Computed values

Task: estimate the PBE+D3 result for C14 HfMn2.
Answer: spin moment of Hf 0.09 μB and spin moment of Mn 0.96 μB

Task: estimate the r2SCAN result for hexagonal PtPb.
Answer: lattice constant a 4.324 Å and lattice constant c 5.519 Å
When PtPb (P63/mmc) is measured, a = 4.26 Å (NiAs type).

Task: estimate the BLYP result for Zr2InC MAX phase [P63/mmc, no. 194].
Answer: volume 19.2 Å³ per atom

Q: What does PBEsol give for α-molybdenum trioxide?
A: The volume is 13.8 Å³ per atom.
In the lab, it shows a volume of 12.69 Å³/atom (diffraction).